{"formula": "Tc2Be3Zn", "sg": "P63/mmc", "xc": "r2SCAN", "heat of formation [eV/atom]": -0.27}
{"formula": "GdGe2Ta2", "sg": "P4/mmm", "xc": "r2SCAN", "heat of formation [eV/atom]": -0.52}
{"formula": "Mo2O5", "sg": "C2/c", "xc": "HSE06", "heat of formation [eV/atom]": -1.87}
{"formula": "AgP2Se6Y", "sg": "P-31c", "case": "non-spin-polarized", "xc": "r2SCAN", "heat of formation [eV/atom]": -0.68}
{"formula": "Ra5SnSbI3", "sg": "Cm", "xc": "r2SCAN+rVV10", "heat of formation [eV/atom]": -1.42}
{"formula": "Li3N3O2P2", "sg": "P2_1", "xc": "r2SCAN", "heat of formation [eV/atom]": -1.61}
{"formula": "cubic perovskite TlMnCl3", "sg": "Pm-3m", "xc": "r2SCAN", "heat of formation [eV/atom]": -1.47}
{"formula": "La2NiO6V", "sg": "P6_3/mmc", "xc": "r2SCAN+rVV10", "heat of formation [eV/atom]": -2.62}
{"formula": "CsCdSb", "sg": "P4/nmm", "xc": "HSEsol", "heat of formation [eV/atom]": -0.48}
{"formula": "ErRe2Si2", "sg": "Pmmn", "xc": "r2SCAN", "heat of formation [eV/atom]": -0.28}
{"formula": "CuSeO4 (cupric selenate)", "sg": "Cmcm", "measured": "CuSeO4 (phase not stated): formation enthalpy -114.36 kcal/mol (298 K)", "xc": "r2SCAN", "heat of formation [eV/atom]": -0.68}
{"formula": "CsBrCl2 (cesium bromodichloride)", "sg": "Pnma", "xc": "r2SCAN+rVV10", "heat of formation [eV/atom]": -1.33}
{"formula": "BaPd4PtAs3", "sg": "Cmcm", "xc": "r2SCAN", "heat of formation [eV/atom]": -0.67}
{"formula": "LuPtHg", "sg": "P63/mmc", "xc": "r2SCAN", "heat of formation [eV/atom]": -0.76}
{"formula": "Hf2O6Si", "sg": "I-42m", "xc": "PBE0", "heat of formation [eV/atom]": -3.17}
{"formula": "Ac4Cu3IrO12", "sg": "C2/m", "xc": "r2SCAN", "heat of formation [eV/atom]": -2.27}
{"formula": "As2In2Sr", "sg": "P6_3/mmc", "xc": "PBE", "heat of formation [eV/atom]": -0.62}
{"formula": "CdCsGaS3", "sg": "P222_1", "xc": "r2SCAN", "heat of formation [eV/atom]": -0.92}
{"formula": "CrLaO4Sr", "sg": "I4mm", "xc": "PBE", "heat of formation [eV/atom]": -2.78}
{"formula": "BaRu2Ge2", "sg": "P6222", "xc": "r2SCAN", "heat of formation [eV/atom]": -0.52}
{"formula": "BiSeBr (bismuth selenide bromide)", "sg": "Pnma", "xc": "HSE06+D3", "heat of formation [eV/atom]": -0.60}
{"formula": "TlC4N3", "sg": "R-3c", "xc": "r2SCAN+rVV10", "heat of formation [eV/atom]": 0.38}
{"formula": "Lu3NiOs5", "sg": "P-3m1", "xc": "PBE", "heat of formation [eV/atom]": -0.35}
{"formula": "C8O5P2", "sg": "R32", "xc": "r2SCAN+rVV10", "heat of formation [eV/atom]": -0.91}
{"formula": "Be2CoCu2", "sg": "I4/mmm", "xc": "r2SCAN", "heat of formation [eV/atom]": -0.17}
{"formula": "SrCuAl2Si", "sg": "I4mm", "xc": "PBE", "heat of formation [eV/atom]": -0.38}
{"formula": "Cs3I9Sn2", "sg": "R3m", "xc": "r2SCAN+rVV10", "heat of formation [eV/atom]": -1.06}
{"formula": "Cs2NiPdCl6", "sg": "P4/mmm", "xc": "r2SCAN+U+rVV10", "heat of formation [eV/atom]": -1.45}
{"formula": "CdMnS2", "sg": "P3m1", "xc": "r2SCAN", "heat of formation [eV/atom]": -0.95}
{"formula": "B2CNi2Pa", "sg": "I4/mmm", "xc": "r2SCAN", "heat of formation [eV/atom]": -0.53}
{"formula": "YbOCl", "sg": "P4/nmm", "measured": "YbOCl (R-3m): formation enthalpy -962.1 kJ/mol, or -3.324 eV/atom (powder, average of published experimental values)", "xc": "r2SCAN", "heat of formation [eV/atom]": -3.01}
{"formula": "KTaN2", "sg": "P4/nmm", "xc": "r2SCAN", "heat of formation [eV/atom]": -1.02}